DFT results

GGA-PBEsol run on Ca₅Ir₃O₁₂ (P-62m), lead dopant on an iridium site (Pb(Ir)), 1 in 6 finished: density of states within about 0.4 eV of the Fermi energy = 0.538 states/eV per atom
r2SCAN+rVV10 run on SrScSb (I4/mmm), Ti substituting for Sc, 1 in 10 finished: density of states within about 0.4 eV of the Fermi energy = 0.659 states/eV per atom, electron spin polarization in an energy window around E_F = 30.32 %, net μ_spin per cell = 9.468 μB, maximum site-projected spin moment = 1.950 μB
HSE run on beta-magnesium silver antimonide finished: density of states within about 0.4 eV of the Fermi energy = 0.112 states/eV per atom
rSCAN run on TaIrSi (Pnma), silver dopant on a tantalum site (Ag(Ta)), 25% Ag finished: density of states within about 0.4 eV of the Fermi energy = 0.513 states/eV per atom
HSE run on La2Ir4CuP3 (P-4m2), Ca substituting for La, 1 in 6 finished: density of states within about 0.4 eV of the Fermi energy = 0.223 states/eV per atom
r²SCAN run on Y₃Pt₂AgIn₃ (P31m) finished: density of states within about 0.4 eV of the Fermi energy = 0.467 states/eV per atom
MS2 run on cubic monostrontium ruthenate (Pm-3m) finished: density of states within about 0.4 eV of the Fermi energy = 0.292 states/eV per atom, electron spin polarization in an energy window around E_F = -57.53 %, maximum site-projected spin moment = 1.343 μB; vs measured: SrRuO3 (Pnma): ordered moment 1.4 μB (for Ru, neutron powder diffraction)
r2SCAN+D3(BJ)-ATM run on Mg₂PtPd₃ (Cmmm) finished: density of states within about 0.4 eV of the Fermi energy = 0.458 states/eV per atom
GGA-PBEsol run on Cd₇SnS₂Se₆ (P1), neutral missing sulfur atom (V(S)) (next to 4 Cd and 2 Sn), 32-atom cell finished: density of states within about 0.4 eV of the Fermi energy = 0.143 states/eV per atom
HSE run on Hf₂Zr₂N₃ (Cm) (remark: doubtful: this method may have relaxed the cell to another structure than the given one) finished: density of states within about 0.4 eV of the Fermi energy = 0.351 states/eV per atom
GGA-PBEsol run on La₂Cu₃ZnAl₄ (P-4m2), neutral zinc-on-copper antisite defect (Zn(Cu)) (4-fold site), 30-atom cell finished: density of states within about 0.4 eV of the Fermi energy = 0.562 states/eV per atom
r2SCAN+D3(BJ) run on Cu₇BiO₁₂ (Im-3), neutral bismuth-on-copper antisite defect (Bi(Cu)) (6-fold site), 40-atom cell finished: density of states within about 0.4 eV of the Fermi energy = 0.327 states/eV per atom
GGA-PBEsol run on YB2C2 (I4/mcm), Ta substituting for Y, 1 in 8 finished: density of states within about 0.4 eV of the Fermi energy = 0.168 states/eV per atom
MS0 run on In₆GaTe₄Se₃ (Cm), sulfur dopant on a selenium site (S(Se)) (site 3 of 3), 1 in 9 finished: density of states within about 0.4 eV of the Fermi energy = 0.391 states/eV per atom
WC run on NiAg₃In₆ (P3m1), neutral missing silver atom (V(Ag)) (site 3 of 3), 30-atom cell finished: density of states within about 0.4 eV of the Fermi energy = 0.354 states/eV per atom
rev-vdW-DF2 run on ordered PtS₀.₈Se₀.₆Te₀.₆ (P1), phosphorus dopant on a sulfur site (P(S)) (site 4 of 4), 1 in 8 finished: density of states within about 0.4 eV of the Fermi energy = 0.251 states/eV per atom